{"compound": "1T-vanadium(IV) selenide", "system": "at 1.5 GPa", "method": "rVV10", "mean atomic volume [Å³/atom]": 20.1}
{"compound": "c-Zr3N4", "space_group": "I-43d", "method": "DFT-PBEsol", "mean atomic volume [Å³/atom]": 10.8, "lab value": "volume = 10.94 Å³/atom (diffraction)"}